Calculated properties

According to DFT-PBE, β-Ga2O3 (space group C2/m) has a lattice parameter a of 12.46 angstrom, a b-axis length of 3.083 angstrom, a unit-cell edge length c of 5.878 angstrom, a mass per unit volume of 5.677 g cm⁻³, a mean NN distance of 1.888 angstrom and a β angle of the conventional unit cell of 103.7 °. In experiments on it, a = 4.982, c = 13.433 Å (298 K, on the paper's own axes) and the density is 5.88 g/cm³ (β, X-ray density).

At the DFT-PBE level, orthorhombic Ga2Zn3Pt3 (space group Pmm2) shows a lattice parameter a of 4.582 angstrom, a b-axis length of 5.679 angstrom, a unit-cell edge length c of 4.660 angstrom, a mass per unit volume of 12.61 g cm⁻³ and a mean NN distance of 2.635 angstrom.

According to DFT-PBEsol, LuTaO4 (space group P-4m2) (at 4.5 GPa) has a lattice parameter a of 3.508 angstrom, a unit-cell edge length c of 5.171 angstrom, a mass per unit volume of 10.96 g cm⁻³, a mean NN distance of 2.065 angstrom, a minimum distance from O to its nearest neighbors of 2.011 angstrom and a longest O bond length in the first coordination shell of 2.515 angstrom. As measured, LuTaO4 (phase not stated) at ambient pressure has a density of 9.75 g/cm³.

At the DFT-PBE level, trigonal SnCdPb4Te6 (space group P-3m1) shows a lattice parameter a of 4.574 angstrom, a unit-cell edge length c of 22.39 angstrom, a mass per unit volume of 7.473 g cm⁻³ and a mean NN distance of 3.210 angstrom.

According to DFT-r2SCAN, Pd2As (space group Cmc21) (-0.75% biaxial strain in the (001) plane) has a lattice parameter a of 3.380 angstrom, a b-axis length of 16.76 angstrom, a unit-cell edge length c of 6.615 angstrom, a mass per unit volume of 10.20 g cm⁻³, a mean NN distance of 2.516 angstrom and a minimum distance from As to its nearest neighbors of 2.487 angstrom. When Pd2As (Cmc21) is measured, a = 3.245, b = 16.844, c = 6.576 Å (diffraction, on the paper's own axes). When unstrained Pd2As (α) is measured, the density is 10.54 g/cm³ (X-ray density).

According to PBE+U, orthorhombic PtMnKF5 (space group Imma) has a lattice parameter a of 6.463 angstrom, a b-axis length of 7.596 angstrom and a unit-cell edge length c of 10.79 angstrom.

According to DFT-PBEsol, 10H-zinc sulfide (space group P6_3mc) (biaxially strained by +1% in the (0001) plane) has a lattice parameter a of 3.825 angstrom, a unit-cell edge length c of 30.76 angstrom, a mass per unit volume of 4.151 g cm⁻³, a mean NN distance of 2.325 angstrom, a minimum distance from Zn to its nearest neighbors of 2.323 angstrom and a longest Zn bond length in the first coordination shell of 2.334 angstrom. When unstrained ZnS (wurtzite 10H, P63mc) is measured, a = 3.824, c = 31.2 Å. When unstrained ZnS (wurtzite 2H, P63mc) is measured, the density is 4.09 g/cm³ (X-ray density).

At the DFT (LDA) level, monoclinic SnTi3O8 (space group C2/m) (biaxially strained by +2.4% in the (001) plane) shows a lattice parameter a of 9.407 angstrom, a b-axis length of 6.125 angstrom, a unit-cell edge length c of 4.473 angstrom, a mass per unit volume of 5.029 g cm⁻³, a mean NN distance of 1.962 angstrom and a minimum distance from Sn to its nearest neighbors of 2.030 angstrom.

At the DFT-PBEsol level, rutile-type nickel fluoride shows a lattice parameter a of 4.634 angstrom, a unit-cell edge length c of 3.039 angstrom, a mass per unit volume of 4.920 g cm⁻³, a mean NN distance of 1.983 angstrom, a minimum distance from F to its nearest neighbors of 1.983 angstrom and a longest F bond length in the first coordination shell of 1.995 angstrom. Measurements on NiF2 (P42/mnm) find a = 4.651, c = 3.084 Å (tetragonal) and a density of 4.7 g/cm³ (298 K).

At the PBE+U level, rhombohedral CrCdSr3O6 (space group R-3c) shows a lattice parameter a of 9.736 angstrom and a unit-cell edge length c of 11.51 angstrom.

At the DFT-PBE level, Au2PbP2 (space group Cmcm) (-0.75% biaxial strain in the (010) plane) shows a lattice parameter a of 3.292 angstrom, a b-axis length of 11.58 angstrom, a unit-cell edge length c of 11.25 angstrom, a mass per unit volume of 10.28 g cm⁻³, a mean NN distance of 2.418 angstrom and a minimum distance from P to its nearest neighbors of 2.223 angstrom. In the lab, Au2PbP2 (Cmcm) shows a = 3.236, b = 11.371, c = 11.218 Å (X-ray diffraction, on the paper's own axes).

At the PBE+U level, Ir3CrO6 (space group Cmmm) shows a lattice parameter a of 7.315 angstrom, a b-axis length of 10.10 angstrom and a unit-cell edge length c of 3.162 angstrom.

According to DFT-PBE, tetragonal Ni4Co3Fe3 (space group P4mm) (uniaxial strain ∥ [001]: -2%) has a lattice parameter a of 2.513 angstrom, a unit-cell edge length c of 17.53 angstrom, a mass per unit volume of 8.687 g cm⁻³, a mean NN distance of 2.481 angstrom, a minimum distance from Fe to its nearest neighbors of 2.504 angstrom and a longest Fe bond length in the first coordination shell of 2.525 angstrom.

According to PBE+U, HgFeO2 (space group Fddd) has a lattice parameter a of 9.272 angstrom, a b-axis length of 9.289 angstrom and a unit-cell edge length c of 9.629 angstrom.

According to DFT-PBEsol, orthorhombic NiPtGeSi (space group Pmc2_1) (biaxially strained by -1% in the (001) plane) has a lattice parameter a of 3.481 angstrom, a b-axis length of 5.836 angstrom, a unit-cell edge length c of 5.468 angstrom, a mass per unit volume of 10.60 g cm⁻³, a mean NN distance of 2.334 angstrom and a minimum distance from Si to its nearest neighbors of 2.322 angstrom.

According to DFT-PBE, ScVPSb (space group P63mc) has a lattice parameter a of 3.633 angstrom, a unit-cell edge length c of 13.07 angstrom, a mass per unit volume of 5.525 g cm⁻³, a mean NN distance of 2.522 angstrom, a minimum distance from V to its nearest neighbors of 2.384 angstrom and a longest V bond length in the first coordination shell of 2.384 angstrom.